Calculated properties

Q: What does r2SCAN+rVV10 give for K₂UOS₃ (Immm)?
A: The energy above the hull (EAH) is 51 meV atom⁻¹, the cohesive energy (E_coh) is 4.71 eV/atom, the theoretical density is 4.02 g/cm³ and the formation energy with SOC is -1.889 eV/atom.

Task: estimate the DFT (r2SCAN) result for Na₈AmSi₆O₁₈ (R3̄m).
Answer: Bader volume averaged over Na sites 8.5 Å³, Bader volume averaged over Am sites 15.8 Å³, Bader volume averaged over Si sites 2.8 Å³ and Bader volume averaged over O sites 17.4 Å³

Q: What does DFT (r2SCAN) give for Ta₄Ir₅Al (Pmmm)?
A: The Ta-5d N(EF) per eV per Ta atom is 0.89, the Ir-5d N(EF) per eV per Ir atom is 0.37 and the Al-3p N(EF) per eV per Al atom is 0.19.

Q: What does hybrid DFT (HSE06) give for LaAuSn (F4̄3m)?
A: The theoretical minimum direct band gap is 0.85 eV, the theoretical Eg^SOC is 0.16 eV and the theoretical minimum direct band gap with spin-orbit coupling is 0.65 eV.

Task: estimate the r2SCAN+U result for YWO4 (C2).
Answer: elastic stiffness C44 61.5 GPa, elastic stiffness C55 90.4 GPa, elastic stiffness C66 73.7 GPa, elastic stiffness C15 -4.2 GPa, elastic stiffness C25 -9.8 GPa and elastic stiffness C35 -17.2 GPa

Task: estimate the DFT (r2SCAN) result for FeCo₃ (I4/mmm).
Answer: bulk modulus B0 203 GPa

Task: estimate the DFT (r2SCAN) result for Eu₃Mg₅Si₅ (Pnma).
Answer: enthalpy of formation -0.46 eV/atom

Q: What does hybrid DFT (HSE06) give for iron vanadate (P1̄)?
A: The theoretical minimum direct band gap is 3.53 eV.
When FeVO4 (phase I, P-1) is measured, the band gap is 2.1 eV.

Task: estimate the DFT (r2SCAN) result for V₆GaP (Pm3̄).
Answer: real part of the dielectric function at 633 nm 2.8 and absorptive part ε2 of the complex permittivity for 633 nm light 32

Task: estimate the DFT (r2SCAN) result for CoNi₃ (P6₃/mmc).
Answer: resistivity–mean free path product along the worst axis 7.41 ×10⁻¹⁶ Ω m² and spin polarisation of the current 66 %

Task: estimate the r2SCAN+U shifted to the HSE06 gap result for Cs₂KCrF₆ (Fm3̄m).
Answer: E_onset (direct absorption, α = 10/μm) 8.62 eV, optical absorption coefficient for vertical transitions at a wavelength of 589 nm 0.00 per μm and ideal PCE at 0.5 μm absorber thickness (direct transitions only) 0.0 %

Q: What does r2SCAN+U give for plutonium sesquioxide (P3̄m1)?
A: The maximum sphere-projected spin moment is 4.33 μ_B and the stabilization energy of the best altermagnetic state over the best competing magnetic state is -17 meV per magnetic atom.
As measured, it has an ordered moment of 0.6 μB (for Pu, below 19 K, by neutron diffraction, on a polycrystal).

Q: What does DFT (r2SCAN) give for calcium ruthenium trioxide (P6₃22)?
A: The O-site field-gradient asymmetry parameter is 0.12, the O quadrupolar coupling magnitude is 3.72 MHz and the position of the highest-frequency peak in the oxygen NQR spectrum is 1.11 MHz.

Task: estimate the DFT (r2SCAN) result for Ca₂Au₂Ga (C2/m).
Answer: L* value 82, CIELAB a* 0.00, colour coordinate b* 7 and CIELAB chroma C* 7

Q: What does r2SCAN+U+rVV10 give for LiTlMoBr6 (P-3)?
A: The enthalpy of formation is -0.96 eV/atom.

Q: What does r2SCAN+rVV10 give for Cu₃Te₄ (C2/m)?
A: The smallest copper–copper separation d_min is 2.51 Å and the nearest-neighbour bond length d(Cu–Te) is 2.54 Å.

Task: estimate the DFT (r2SCAN) result for CaLaPd5Sb2 (P4/mmm).
Answer: La 5d PDOS per atom integrated over occupied states 2.0, centre of gravity of the occupied La 5d states with respect to the Fermi energy -2.62 eV, La 4f PDOS per atom integrated over occupied states 0.2, centre of gravity of the occupied La 4f states with respect to the Fermi energy -2.10 eV, Pd 4d PDOS per atom integrated over occupied states 9.5 and centre of gravity of the occupied Pd 4d states with respect to the Fermi energy -3.00 eV

Q: What does r2SCAN+U give for W₂O₂(PO₄)(P₂O₇) (P1̄)?
A: The enthalpy of formation is -2.30 eV/atom.

Q: What does r2SCAN shifted to the HSE06 gap give for PaSiO4 (I41/amd)?
A: The theoretical absorption threshold measured from the band-gap energy is 0.60 eV, the E_onset (direct absorption, α = 10/μm) is 6.75 eV, the optical absorption coefficient for vertical transitions at a wavelength of 589 nm is 0.00 per μm and the ideal PCE at 0.5 μm absorber thickness (direct transitions only) is 3.7 %.

Task: estimate the DFT (r2SCAN) result for CaCoRhSi₂ (I4̄m2).
Answer: Ca-3d N(EF) per eV per Ca atom 0.22, Co-3d N(EF) per eV per Co atom 0.46, Rh-4d N(EF) per eV per Rh atom 0.22 and Si-3p N(EF) per eV per Si atom 0.20

Task: estimate the DFT (r2SCAN) result for LiY₂Os (Fm3̄m).
Answer: free-carrier plasma frequency 4.46 eV, root mean square (RMS) electron velocity on the Fermi surface 4.99 ×10⁵ m/s and ρ·λ 12.6 ×10⁻¹⁶ Ω m²

Q: What does DFT (r2SCAN) give for MgZn₂CrN₄ (Pmn2₁)?
A: The principal component of the electric field gradient at the magnesium site is -0.79 ×10²¹ V/m², the Mg-site field-gradient asymmetry parameter is 0.67, the Mg quadrupolar coupling magnitude is 3.82 MHz, the position of the highest-frequency peak in the magnesium NQR spectrum is 1.07 MHz, the principal component of the electric field gradient at the zinc site is 1.33 ×10²¹ V/m² and the Zn-site field-gradient asymmetry parameter is 0.61.

Q: What does r2SCAN+rVV10 give for CsYCoS₃ (Cmcm)?
A: The Cs 5p PDOS per atom integrated over occupied states is 6.0, the mean energy of the filled cesium 5p states measured from the valence band edge is -8.03 eV, the Y 4d PDOS per atom integrated over occupied states is 1.9, the Co 3d PDOS per atom integrated over occupied states is 7.4, the mean energy of the filled cobalt 3d states measured from the valence band edge is -2.45 eV and the S 3p PDOS per atom integrated over occupied states is 4.9.

Q: What does DFT (r2SCAN) give for YSc₃ (Pmm2)?
A: The net spin moment is 0.69 μ_B/atom.

Task: estimate the r2SCAN+rVV10 result for Er(OH)₂Br (P2₁/m).
Answer: electron effective mass 1.10 m_0

Q: What does r2SCAN+rVV10 give for FeIn2Te4 (I-4)?
A: The mean energy of the filled tellurium 5s states measured from the valence band edge is -11.17 eV, the Te 5p PDOS per atom integrated over occupied states is 4.4 and the mean energy of the filled tellurium 5p states measured from the valence band edge is -2.59 eV.

Task: estimate the DFT (r2SCAN) result for YSc₂Rh (Cmcm).
Answer: principal component of the electric field gradient at the rhodium site -8.24 ×10²¹ V/m² and Rh-site field-gradient asymmetry parameter 0.94

Q: What does DFT (r2SCAN) give for Ba₅Au₂Zn (I4/mcm)?
A: The free-carrier plasma frequency is 1.66 eV, the root mean square (RMS) electron velocity on the Fermi surface is 2.29 ×10⁵ m/s, the ρ·λ is 44.7 ×10⁻¹⁶ Ω m², the minimum plasma frequency is 1.51 eV, the maximum plasma frequency is 1.73 eV and the resistivity × MFP along the best axis is 42.1 ×10⁻¹⁶ Ω m².

Q: What does r2SCAN shifted to the HSE06 gap give for CaAg(SeO₃)₂ (C2/c)?
A: The refractive index for 589 nm light polarised at an angle of 19° to the a-axis is 1.82, the index of refraction at 589 nm for light polarized 21° from the c-axis is 2.15 and the nb(589 nm) is 2.83.

Q: What does DFT (r2SCAN) give for Ca₂Pd₂Si (Immm)?
A: The enthalpy of formation is -0.79 eV/atom.

Task: estimate the r2SCAN+SOC result for Ba₂BiPaO₆ (Fm3̄m).
Answer: magnitude of the valence-band spin splitting 0.00 meV, coefficient α of the SOC-induced valence-band spin splitting 0.00 eV Å, energy separation of the spin-split conduction bands 0.00 meV and spin-splitting coefficient αCB 0.00 eV Å

Task: estimate the DFT (r2SCAN) result for TiPt₄Zn₂Ga (P4/mmm).
Answer: bulk modulus B0 200 GPa